Crystal & Space group & Case & lab value & Method & Result \\
\hline
γ-CuBr & - & - & band gap = 3.08 eV (γ, cubic, direct, at low temperature) & HSEsol & computed band gap 2.01 eV \\
Pb2ZrSnO6 & Amm2 & - & - & MACE-MPA-0 (machine-learned potential) & lowest optical phonon at the zone centre (negative if imaginary) -65.39 cm⁻¹ \\
cubic ZrO2 & - & - & volume = 11.34 Å³/atom (diffraction) & DFT (PBEsol) & volume 10.8 Å³/atom \\
rhombohedral BaTiO3 & R3m & +3% biaxial strain in the (0001) plane, other dimensions held & - & DFT (PBEsol) & mean in-plane stress, positive in tension 8.221 GPa \\
Zn2SSe & Cm, no. 8 & - & - & Stillinger-Weber (force field) & volume 21.4 Å³/atom \\
B2NP & P3m1, no. 156 & - & - & PET-OMat-S (machine-learned potential) & bulk modulus 210 GPa \\
2H-SiC & P63mc & started as wurtzite & SiC (3C, F-43m): smallest direct gap = 6.0 eV (298 K) & HSE06 hybrid DFT & computed smallest direct gap 5.035 eV \\
BaCoFeAs2 & I-4m2, no. 119 & +2% biaxial strain in the (001) plane & - & MACE-MPA-0 (machine-learned potential) & volume 19.9 Å³/atom \\